Computed values

Within r²SCAN+D3(BJ), a 2D sheet of monoclinic Mo₂S₂SeTe in Pm, monoclinic (4 layers) is found to have a mean distance to the nearest neighbour of 2.470 Å, a height between the outermost atoms of 23.38 Å and a mean spacing of the layers of 6.620 Å.

Within PBEsol, neutral antisite Ti on the Sn sublattice (Ti_{Sn}) in tetragonal Zr₂TiSn in P4/mmm, tetragonal (32-atom cell, from the pure elements) is found to have a defect formation energy of 1.55 eV.

Within HSE06, ZnSe in P42/mnm is found to have a volume of 24.3 Å³/atom. Measurements on ZnSe (F-43m) find a volume of 22.76 Å³/atom (diffraction).

Within r²SCAN+SOC, a tetragonal Rh₅Zn₄Si(110) slab in P4/mmm, tetragonal (6.2 Å film) is found to have a work function of 4.88 eV.

A neutral interstitial C atom (Cᵢ) in monoclinic Ag₅Al₇ in Pm, monoclinic (24-atom cell, Al-rich) was studied in r²SCAN+D3(BJ), where its defect formation energy equals 1.24 eV.

Within PBEsol, rhombohedral NaIrPb₂O₆ in R3, rhombohedral is found to have a density of states within about 0.4 eV of the Fermi level of 0.387 states/eV per atom.

A (001) film of Fe4Co3 (about 10 Å thick ({100} on the underlying cubic axes), with Ru for the outermost Fe) was studied in PBEsol+SOC, where its density of states within about 0.2 eV of the Fermi level equals 1.452 states/eV per atom, its largest spin moment on one atom equals 2.720 μB and its largest orbital moment on one atom, in size equals 0.062 μB.

Within MACE-MPA-0 (machine-learned potential), PtPd3Au2 in P4/mmm is found to have a lowest optical phonon at the zone centre (negative if imaginary) of 54.30 cm⁻¹.

Within r²SCAN, monoclinic BaAu₃Si in C2/m, monoclinic is found to have a density of states within about 0.4 eV of the Fermi level of 0.397 states/eV per atom.

B substituting for Ge in α-PbO2-type GeO2 in Pbcn (1 in 8) was studied in PBEsol, where its net spin moment of the cell equals 1 μB and its largest spin moment on one atom equals 0.313 μB.

a trigonal SrAg₂Te₂(112̄0) slab in P3̄m1, trigonal (6.9 Å film) was studied in vdW-DF-C09, where its electron affinity equals 2.98 eV.

Within r²SCAN+D3(BJ), a neutral Ca vacancy (V_{Ca}) (5-fold site) in orthorhombic Ca₃NbN₃ in Cmcm, orthorhombic (28-atom cell) (remark: doubtful: the moment doesn't fit the electron count, so bands are partly filled on this k-mesh) is found to have a net spin moment of the cell of 0.667 μB and a largest spin moment on one atom of 0.103 μB.

Within HISS, the (010) surface of La2YRhPd2Sn3 in Amm2 (6.5 Å film) is found to have a work function of 2.65 eV.

Within LDA, a neutral interstitial C atom (Cᵢ) in tetragonal MgIn₅Se₈ in I4̄m2, tetragonal (28-atom cell, from the pure elements) (remark: doubtful: it includes the strain energy of another functional's geometry) is found to have a defect formation energy of 3.99 eV.

Within PBEsol, a neutral P vacancy (site 4 of 5) in Ga3Al5P5As3 in Cm (32-atom cell) (remark: doubtful: the moment doesn't fit the electron count, so bands are partly filled on this k-mesh) is found to have a calculated gap between filled and empty levels of 0.000 eV and a calculated widest gap near the Fermi level of 0.217 eV.

an orthorhombic PdIn₂(100) slab in Fddd, orthorhombic (8.2 Å film) was studied in HSE06 (remark: doubtful: it includes the strain energy of another functional's geometry), where its surface energy equals 0.77 J/m2.

Within LDA, a neutral Sc vacancy (V_{Sc}) (site 3 of 6) in triclinic MgSc₃N in P1, triclinic (30-atom cell, from the pure elements) (remark: doubtful: it includes the strain energy of another functional's geometry) is found to have a defect formation energy of 1.69 eV.

The (110) surface of Sc3AuAl2 in P4/mmm (7.2 Å film) was studied in AM05 (remark: doubtful: it includes the strain energy of another functional's geometry), where its surface energy equals 1.50 J/m2.

Within SCAN0, a neutral S vacancy (V_{S}) (site 4 of 4) in monoclinic SnGeSSe in Pm, monoclinic (32-atom cell) (remark: doubtful) is found to have a calculated widest gap near the Fermi level of 1.372 eV and a calculated gap between filled and empty levels of 1.372 eV.

Within HSE06, Cr substituting for Mn (site 1 of 2) in Mn2FeTaO6 in R3 (1 in 8) (remark: doubtful: it includes the strain energy of another functional's geometry) is found to have a substitution energy of -0.03 eV.

Within PBEsol, the (101) surface of Ta5Mn4Rh in P4/mmm (11.8 Å film) is found to have a work function of 4.31 eV.

a hexagonal HfTiGe(101̄0) slab in P6̄2m, hexagonal (12.1 Å film) was studied in HSE06, where its work function equals 3.80 eV.

Within r²SCAN+SOC, a neutral Cu vacancy in Ba2CuO2F2 in I4/mmm (35-atom cell) is found to have a density of states within about 0.4 eV of the Fermi level of 0.123 states/eV per atom.

Within HSE06, a 2D sheet of monoclinic MnSn₂O₂Cl₂ in C2/m, monoclinic (1 layer) (remark: not the ground state) is found to have a largest spin moment on one atom of 4.351 μB.

a rhombohedral SrNiCu₂(112̄0) slab in R3m, rhombohedral (4.1 Å film) was studied in r²SCAN, where its surface energy equals 1.17 J/m2.

A Ti substitutional (Ti_{Mo}) in cubic Mo in Im3̄m, cubic (1 in 32) was studied in LDA (remark: doubtful: it includes the strain energy of another functional's geometry), where its substitution energy equals -1.04 eV.

An Au-for-Ag substitution (Au_{Ag}) in tetragonal Ba₄Rh₂Ag in I4̄2d, tetragonal (1 in 4) was studied in SevenNet-0 (machine-learned potential), where its substitution energy equals -0.88 eV.

An O-for-S substitution (O_{S}) in stannite-type Cu₂ZnSnS₄ (1 in 16) was studied in WC (remark: doubtful: it includes the strain energy of another functional's geometry), where its substitution energy equals -0.55 eV.

Within HSE06+D3(BJ), an Ir-for-Sb substitution (Ir_{Sb}) (5-fold site) in monoclinic Sb₂AsS₂ in C2/m, monoclinic (1 in 12) is found to have a calculated widest gap near the Fermi level of 0.515 eV and a calculated gap between filled and empty levels of 0.515 eV.

Within r²SCAN, tetragonal MnFe₂Ni in P4mm, tetragonal is found to have a density of states within about 0.2 eV of the Fermi level of 0.702 states/eV per atom, a mean Fermi velocity of 3.228 10⁵ m/s, a spin polarisation near the Fermi level of -21.31 % and a largest spin moment on one atom of 3.018 μB.

tetragonal Ba₂In₅Al₃ in P4̄m2, tetragonal was studied in r²SCAN, where its lattice constant a equals 4.841 Å, its lattice constant c equals 11.74 Å, its density equals 5.612 g/cm³, its mean distance to the nearest neighbour equals 2.984 Å and its mean distance from Al to its 4 nearest neighbours equals 2.792 Å.

an α′-Ag₃In(111) slab (4.8 Å film) was studied in r²SCAN, where its surface energy equals 0.65 J/m2.